Simulation summary

crystal  space group  case  functional  theoretical electronic band gap [eV]  experiment
AlHg4  Immm, No. 71  -  HSE06 hybrid DFT  0.0  -
BeSe3Te2Zn4  Imm2, No. 44  -1.5% uniaxial deformation along [010], cell otherwise fixed  HSE06 hybrid DFT  2.4  -
Mn4ScTi  F-43m, No. 216  -  DFT (PBEsol)  0.0  -
4H-gallium selenide  -  +2% uniaxial deformation along [11-20], cell otherwise fixed  GW (G0W0@PBEsol)  1.7  GaSe (P63mc): band gap 2.3 eV (film, 3 layers, 77 K, scanning tunnelling spectroscopy)
HfLuO6Sb  P312, No. 149  -  AM05  3.2  -
CsNbO6Te  P312, No. 149  -  DFT-LDA  1.9  -
L12-ordered AgCu3  -  -  mBEEF  0.0  -
InAlPAs  Pmm2  -1.2% biaxial strain in the (010) plane  HSE06 hybrid DFT  1.7  -